formula & space group & system & method & volume per atom [Å³/atom] & experimental value \\
\hline
Ca$_{6}$GeO$_{8}$ & Fm-3m, No. 225 & - & DFT-r2SCAN & 13.8 & - \\
VRh$_{3}$ & R-3m, No. 166 & - & SevenNet-0 (machine-learned potential) & 13.9 & VRh3 (Pm-3m): volume 13.66 Å³/atom (diffraction) \\
TiIr$_{2}$Ga & I4/mmm, No. 139 & - & MACE-MPA-0 (machine-learned potential) & 14.6 & - \\
CdZrSeO$_{6}$ & P312, No. 149 & - & DFT-PBEsol & 12.4 & - \\
SrCaHf$_{2}$N$_{4}$ & P4mm, No. 99 & +0.8% biaxial strain in the (001) plane & r2SCAN+D3(BJ) & 16.2 & - \\
zinc germanium phosphide & Pna2$_{1}$, No. 33 & - & DFT-r2SCAN & 19.9 & ZnGeP2 (I-42d): volume 20.05 Å³/atom (diffraction) \\
2H-aluminum phosphide & - & -0.8% biaxial strain in the (0001) plane & DFT-r2SCAN & 20.2 & - \\
Pb4SnS3Te2 & Imm2 & - & PET-OMat-S (machine-learned potential) & 30.2 & - \\
Ag2HgPbSTe3 & Cm & - & DFT-r2SCAN & 32.2 & - \\
Ba$_{2}$GaNbO$_{6}$ & Fm-3m, No. 225 & - & MACE-MPA-0+D3(BJ) (machine-learned potential) & 13.3 & - \\
YWN$_{3}$ & Pmc2$_{1}$, No. 26 & - & DFT-r2SCAN & 12.9 & - \\
IrRu$_{3}$ & P6$_{3}$/mmc, No. 194 & - & DFT-HSE06 & 13.4 & - \\
Sr$_{2}$CdBi$_{2}$ & Cmc2$_{1}$, No. 36 & - & optB88-vdW & 36.6 & - \\
B3 beryllium telluride & - & - & vdW-DF3-opt2 & 22.1 & - \\
Rb$_{3}$ScAl$_{2}$Sb$_{3}$H$_{3}$ & R3, No. 146 & - & DFT-PBEsol & 27.5 & - \\
MgZnPb$_{2}$As$_{4}$ & I-4, No. 82 & - & PET-OMat-S (machine-learned potential) & 28.9 & - \\
ScAlN2 & P4/mmm & +2.4% biaxial strain in the (001) plane & WC & 10.3 & - \\
ZrTiPt2Si2 & P-4m2 & - & sX-LDA & 17.2 & - \\
Rb3ClBr2 & P-3m1 & - & rSCAN & 39.5 & - \\
TiCu$_{2}$ & Cmcm, No. 63 & - & HSEsol & 12.8 & - \\
magnesium antimonate & P-31m, No. 162 & - & DFT-HSE06 & 11.7 & MgSb2O6 (P42/mnm): volume 10.97 Å³/atom (diffraction) \\
tin diselenide & Fdd2, No. 43 & - & DFT-PBEsol & 30.3 & SnSe2 (P-3m1): volume 25.64 Å³/atom (diffraction) \\
tungsten & P6/mmm, No. 191 & - & GFN1-xTB (tight binding) & 17.6 & W (Im-3m): volume 15.85 Å³/atom (diffraction) \\
La3YBi4 & Cmmm & - & DFT-PBEsol & 34.0 & - \\